A15 Cr3Pt (Pm-3n) | hybrid DFT (HSE06) | average DOS within approximately ±0.4 eV of the Fermi level: 1.076 states/eV per atom
Ti2Ru3BiSb (R3m), 1 + 1 superlattice | MVS | hole conductivity effective mass (directional harmonic mean): 0.629 m₀
Ni5CuSb2 (R-3m) | hybrid DFT (HSE06) | E_form: -0.18 eV per atom
Ba2ZnHgO4 (#10), 1/1 superlattice | DFT-PBEsol (remark: doubtful) | hole conductivity effective mass (directional harmonic mean): 1.270 m₀
SbTeSe (C2/m) | DFT-PBEsol | volumetric mass density: 5.782 g cm⁻³ | mean nearest-neighbour (NN) spacing: 2.670 angstrom | a: 16.21 angstrom | b-axis lattice constant: 4.184 angstrom | unit-cell parameter c: 5.914 angstrom | angle between the a and c axes of the conventional cell: 109.9 °
Li2Lu2Pd2SiGe (#160), 2/2 superlattice | DFT (LDA) (remark: doubtful: it includes the strain energy of another functional's geometry) | E_form: -0.76 eV per atom
Hf2Ni3CuGa2 (#156) | DFT-PBEsol | atomic volume: 14.2 Å^3/atom
Zr2CoNiGe2 (#26), 1/1 superlattice | optB88-vdW | average DOS within approximately ±0.4 eV of the Fermi level: 0.690 states/eV per atom
Ni2TeSe3S3 (#162), 2/2 superlattice | hybrid DFT (HSE06) | calculated band gap: 0.00 eV
SrMgPF (P4/nmm) | hybrid DFT (HSE06) | photon energy at which the absorption coefficient reaches 10 μm⁻¹: 3.942 eV | reflectance at 589 nm: 17.59 % | RI at 589 nm: 2.445 | absorption index k at 589 nm: 0.000 | RI at 193 nm: 1.851 | absorption index k at 193 nm: 2.282
ZrNbFe (#59), 2/2 superlattice | DFT-PBEsol | net magnetization: 0.18 μ_B/atom
ZnCdTi2O6 (#146), 1/1 superlattice | hybrid DFT (HSE06) | atomic volume: 10.8 Å^3/atom
TaMoRhCu5 (#38), 1/1 superlattice | DFT-PBEsol | atomic volume: 13.0 Å^3/atom
CuIrAl4 (#59), 2/2 superlattice | DFT (r2SCAN) | volumetric mass density: 6.162 g cm⁻³ | mean nearest-neighbour (NN) spacing: 2.506 angstrom | a: 4.083 angstrom | b-axis lattice constant: 5.823 angstrom | unit-cell parameter c: 8.244 angstrom | mean Ir–neighbor distance (8 nearest neighbors): 2.518 angstrom
ordered Si0.5Ge0.5O2 (#82), 3/3 superlattice | LAK | hole conductivity effective mass (directional harmonic mean): 4.849 m₀
Fe3Cd (Pm-3n) | optPBE-vdW | atomic volume: 14.0 Å^3/atom
TaTi (#164), 4/4 superlattice | DFT (r2SCAN) | volumetric mass density: 10.62 g cm⁻³ | mean nearest-neighbour (NN) spacing: 2.886 angstrom | a: 2.910 angstrom | unit-cell parameter c: 19.52 angstrom | mean Ti–neighbor distance (12 nearest neighbors): 2.905 angstrom | mean Ta–neighbor distance (12 nearest neighbors): 2.968 angstrom
Sr2CaMgPb2 (P21/c), 2 + 2 superlattice | DFT (r2SCAN) | mean Ca–neighbor distance (4 nearest neighbors): 3.198 angstrom | mean Mg–neighbor distance (4 nearest neighbors): 3.094 angstrom
ZrCd6 (#225) | r2SCAN-L (remark: doubtful: it includes the strain energy of another functional's geometry) | E_form: 0.00 eV per atom
VPd2 (#71) | DFT (r2SCAN) | E_form: -0.28 eV per atom
bcc Ta | hybrid DFT (HSE06) | calculated band gap: 0.00 eV; vs measured: band gap 0 eV (a metal, no gap)
V2Ru2CoNiPt2 (#47), 1/1 superlattice | TM (remark: doubtful: it includes the strain energy of another functional's geometry) | E_form: -0.30 eV per atom
B2AsP (#115), 4/4 superlattice | hybrid DFT (HSE06) | photon energy at which the absorption coefficient reaches 10 μm⁻¹: 4.275 eV | reflectance at 589 nm: 24.30 % | RI at 589 nm: 2.944 | absorption index k at 589 nm: 0.001 | RI at 193 nm: 4.768 | absorption index k at 193 nm: 1.837
alpha-AgGaO2 (#166) | optB86b-vdW (remark: doubtful) | hole conductivity effective mass (directional harmonic mean): 0.692 m₀
VIr3 (#221) | MACE-MPA-0 (machine-learned potential) | atomic volume: 14.2 Å^3/atom; vs measured: volume 13.83 Å³/atom (diffraction)
LuVCo4 (#216) | DFT (LDA) | average DOS within approximately ±0.4 eV of the Fermi level: 1.620 states/eV per atom | maximum local spin moment: 0.000 Bohr magnetons
Nb2V2CrMoAl2 (#6), 1/1 superlattice | SevenNet-0 (machine-learned potential) | E_form: -0.18 eV per atom
A15 Cr3Si | DFT (r2SCAN) | atomic volume: 11.2 Å^3/atom; vs measured: volume 11.81 Å³/atom (diffraction)
ordered WSi0.5Ge1.5 (#38) | DFT (r2SCAN) | Debye temperature from elastic wave velocities: 510.3 K
LaPd2SbAs (P4/nmm) | DFT (r2SCAN) | average DOS within approximately ±0.4 eV of the Fermi level: 0.356 states/eV per atom
tetragonal GeP | DFT-PBEsol | average DOS within approximately ±0.4 eV of the Fermi level: 0.212 states/eV per atom
Pd2AgSn (#225) | SCAN | average DOS within approximately ±0.4 eV of the Fermi level: 0.366 states/eV per atom